Computed values

[PET-MAD-S 1.6 (machine-learned potential)] Ga2CaGeTe in P6_3mc: elastic constant C44 = 24.80 GPa, Poisson's ratio (Hill average) = 0.243, longitudinal speed of sound in a polycrystal = 4.189 km/s, transverse speed of sound in a polycrystal = 2.441 km/s, elastic Debye temperature = 271.4 K
[DFT-r2SCAN] ordered HgS0.5Te0.5 in R3m: lattice constant a = 4.428 Å, lattice constant c = 21.75 Å
[PBEsol+D3(BJ)] ordered GaSe0.5S0.5 in R3m, two-dimensional structure, 3 monolayers (remark: doubtful): ionization energy = 5.16 eV
[DFT (LDA)] WSeTe in P-3m1, two-dimensional structure, 1 ML (remark: doubtful): electron affinity = 4.21 eV
[DFT-PBE] GaAlN2 in Pmn21: static dielectric constant = 9.7
[MEAM (force field)] Rh in Fm-3m, (111) surface, 6.6 Å film: surface energy = 2.60 J/m²
[PBE0] NbPb2ScO6 in Amm2, neutral lead vacancy (V(Pb)), simulation box of 30 atoms: calculated widest gap near the Fermi level = 3.680 eV, calculated gap between filled and empty levels = 0.575 eV; vs lab value: undoped NbPb2ScO6 (alloy, Pm-3m): band gap = 3.2 eV (optical absorption edge)
[HSEsol] cuprite Cu2O(111) surface, 12.1 Å thick film: ionization energy = 5.70 eV; vs lab value: ionisation energy = 5.54 eV (cuprite, simple cubic, (111) face, 300 K, photoemission with 6 eV laser light)